Simulation summary

SevenNet-0 (machine-learned potential) predicts that Ca<sub>6</sub>TiO<sub>8</sub> [#225] (remark: without LO-TO splitting) has a highest phonon wavenumber at q = 0 (without LO–TO splitting) of 548 1/cm.
Experimentally, NbAs (I41md) has a volume of 17.39 Å³/atom (diffraction). PBE predicts that NbAs [#194] has a volume of 17.7 Å³/atom.